Simulation summary

Q: What does r2SCAN+U give for CaCo3O5 (Cmcm)?
A: The volume is 10.3 Å³ per atom.

Q: What does r2SCAN+rVV10 give for tetragonal CaAl2Se4 (I422)?
A: The volume is 24.9 Å³ per atom.

Q: What does r2SCAN give for tetragonal BaMnGe (P4/nmm)?
A: The volume is 26.9 Å³ per atom.
When BaMnGe (P4/nmm) is measured, the volume is 26.93 Å³/atom (diffraction).

Q: What does r2SCAN give for Cs3NiGe5 (R32)?
A: The volume is 30.8 Å³ per atom.